Task: estimate the PET-OMAD-S (machine-learned potential) result for Cd substituting for Si in FeSi-type RuSi in P213 (1 in 16).
Answer: substitution energy E_sub 3.26 eV

Q: What does PBEsol give for tetragonal Mg2PdAu4Zn in P4/mmm, No. 123?
A: The average DOS within approximately ±0.4 eV of the Fermi level is 0.296 states/eV per atom.

Task: estimate the mTASK result for orthorhombic Si2GeSn(100) surface in Fmm2, No. 42 (12.1 Å film, hydrogen-capped).
Answer: electron affinity (EA) 3.22 eV

Task: estimate the HLE16 result for the (100) surface of Rb3Mn2Br7 in I4/mmm (7.9 Å film) (remark: not the ground state).
Answer: net spin moment 0.83 μB/atom

Task: estimate the HSEsol result for monoclinic MnNi4Ge(100) surface in C2/m, No. 12 (3.7 Å film).
Answer: theoretical band gap Eg 0.00 eV

Q: What does PBEsol give for a (100) thin film of YbAu2Si2 (about 11 Å thick, with Ni for the outermost Au)?
A: The electron work function is 4.15 eV.

Task: estimate the HSE06 result for a neutral Rh vacancy (next to 2 Pd, 8 Rh and 2 Ru) in RuRh6Pd in P4/mmm (32-atom cell).
Answer: average DOS within approximately ±0.4 eV of the Fermi level 0.895 states/eV per atom

Q: What does HISS give for hexagonal AgAlO2(10-10) surface in P63/mmc, No. 194 (7.5 Å film)?
A: The theoretical band gap Eg is 3.16 eV.
In the lab, bulk AgAlO2 (Pna21) shows a band gap of 2.8 eV (powder).

Q: What does r²SCAN+SOC give for hexagonal IrPd5(11-20) surface in P-6m2, No. 187 (4.1 Å film)?
A: The electron work function is 4.70 eV.

Task: estimate the PBEsol+DMFT result for a neutral hafnium vacancy (V(Hf)) in tetragonal Hf2CrSi2 in P4/mbm, No. 127 (30-atom cell).
Answer: maximum PM-phase persistent d-shell moment 1.661 μB and max. instantaneous d moment 2.573 μB

Task: estimate the PBEsol+DMFT result for the (111) surface of Co8N in Fm-3m (8.2 Å film).
Answer: maximum PM-phase persistent d-shell moment 1.514 μB, max. instantaneous d moment 1.853 μB and QP mass enhancement 2.739

Q: What does TASK give for a substitutional hydrogen impurity at the oxygen site (H(O)) (3-fold site) in monoclinic YSeO3F in P21/c, No. 14 (1 in 12)?
A: The net magnetic moment of the simulation cell (spin only) is 1 μB and the highest spin moment of any atom is 0.417 μB.

Q: What does PBEsol give for orthorhombic Cu2SiS3 in Cmc21, No. 36?
A: The V/N is 17.1 Å3/atom.

Task: estimate the r²SCAN result for a substitutional hafnium impurity at the zirconium site (Hf(Zr)) (8-fold site) in tetragonal Zr4MnRh3 in P4/mmm, No. 123 (1 in 16).
Answer: substitution energy E_sub -0.18 eV

Q: What does HSE06 give for orthorhombic InAl2AsSb2(010) surface in Imm2, No. 44 (19.4 Å film)?
A: The electron affinity (EA) is 4.06 eV.

Q: What does SOGGA11-X give for monoclinic Cd2ZnHg3S3Se3 in Cm, No. 8?
A: The optical transition energy (median) is 7.549 eV.